| compound | space group | case | method | calculated energy band gap [eV] | experimental value |
|---|---|---|---|---|---|
| Hf2GeSiO8 | Imm2, No. 44 | - | PBEsol | 2.40 | - |
| indium aluminum oxide (InAlO3) | R32, No. 155 | - | GW (G0W0@PBE) | 3.94 | - |
| tin platinum selenide (SnPt2Se6) | C2/m, No. 12 | atomically thin sheet, 1 layer | PBE+D3(BJ) | 1.00 | - |
| CdHgSSe | R3m | (11-20) surface, 8.5 Å film | HSE06 | 1.91 | - |
| yttrium indium aluminum nitride (YInAl2N4) | R3m, No. 160 | - | HSE06 | 2.30 | - |
| Zn2SeS | P-4m2 | - | PBEsol | 1.56 | - |
| ordered In0.5Ga0.5N(11-20) slab | P3m1, No. 156 | 8.4 Å film | HSE06@PBE | 1.70 | In0.5Ga0.5N (alloy, wurtzite, P63mc): band gap = 1.75 eV (film, 295 K, optical absorption) |
| Sr2PbHfO6 | Fm-3m | - | PBEsol | 2.59 | - |
| chromium niobium selenide (CrNbSe4) | Pmn2_1, No. 31 | - | WC | 0.00 | - |
| hafnium tin oxide (HfSnO4) | I4_1/amd, No. 141 | - | r2SCAN | 3.10 | - |
| delafossite CuInO2(11-20) slab | R-3m, No. 166 | 8.4 Å film | vdW-DF-cx | 0.22 | - |
| RbAuS | - | (100) film, about 10 Å thick, with In for the outermost Au | PBEsol | 0.00 | - |
| ordered InTe0.5Se0.5 | Cm, No. 8 | - | HSE06+D3(BJ) | 0.81 | - |
| vanadium tungsten silicide (VWSi4) | Cmmm, No. 65 | - | vdW-DF-cx | 0.00 | - |
| Zn2PBr | R3m, No. 160 | atomically thin sheet, 2 layers | LDA | 0.00 | - |
| Al5N2P2As | R3m, No. 160 | - | PBEsol | 0.00 | - |